cesium molybdenum bromide Cs2MoBr6 (No. 164) by AM05 -> magnetic moment 0.22 μB per atom
MnB2 (P6/mmm) by DFT-HSE06 (remark: not the ground state) -> magnetic moment 0.98 μB per atom [measured: saturation moment per atom = 0.0833 μB (AlB2 type, bulk magnetic measurements)]
HoOH (No. 216) by PBEsol+SOC -> magnetic moment 1.29 μB per atom
intermetallic WFePt2 (No. 123) by HISS -> magnetic moment 0.87 μB per atom
intermetallic Ti10VCr (No. 189), 1/1 SL by DFT-r2SCAN -> magnetic moment 0.26 μB per atom
TmPdSb (F-43m) by DFT-HSE06 (remark: doubtful: the run may have ended in a false, metastable or unconverged electronic or spin state) -> magnetic moment 0.61 μB per atom
full-Heusler MnCo2Al by MGGAC -> magnetic moment 1.03 μB per atom [measured: saturation moment per atom = 1.018 μB]
DyCuOSe (No. 129) by DFT-r2SCAN -> magnetic moment 1.25 μB per atom